First-principles data

* CoNi in Pm-3m: optB86b-vdW density of states within about 0.2 eV of the Fermi level 1.783 states/eV per atom, mean Fermi velocity 2.044 10⁵ m/s, spin polarisation near the Fermi level -84.27 %, largest spin moment on one atom 1.652 μB, energy relative to the P4/nmm structure 166.1 meV/atom; vs experimental value: CoNi (alloy, Fm-3m): ordered moment 1.8 μB (for Co, neutron diffuse scattering)
* monoclinic Cu5Si in C2/m, #12, with the lattice vectors of Cu5Ge: DFT-r2SCAN density of states within about 0.2 eV of the Fermi level 0.281 states/eV per atom
* tetragonal TaAg in P4/mmm, #123: DFT-r2SCAN density of states within about 0.2 eV of the Fermi level 0.807 states/eV per atom, mean Fermi velocity 5.825 10⁵ m/s, shear modulus (Hill average) 49.05 GPa, Young's modulus (Hill average) 134.2 GPa, elastic constant C11 263.8 GPa, elastic constant C12 105.3 GPa
* cubic Sr2ZrTaO6 in Fm-3m, #225, under uniaxial strain of -1.5% in the [110] direction: r2SCAN+SOC density of states within about 0.2 eV of the Fermi level 0.196 states/eV per atom
* hexagonal MoCu5 in P-62m, #189: DFT-PBEsol density of states within about 0.2 eV of the Fermi level 0.514 states/eV per atom
* tetragonal Sc5CN4 in I4/m, #87: DFT-r2SCAN density of states within about 0.2 eV of the Fermi level 0.287 states/eV per atom
* tetragonal Co2Ti3Al3 in P4/mmm, #123: DFT-HSE06 density of states within about 0.2 eV of the Fermi level 0.334 states/eV per atom
* rhombohedral SbBSe in R-3m, #166: rVV10 density of states within about 0.2 eV of the Fermi level 0.156 states/eV per atom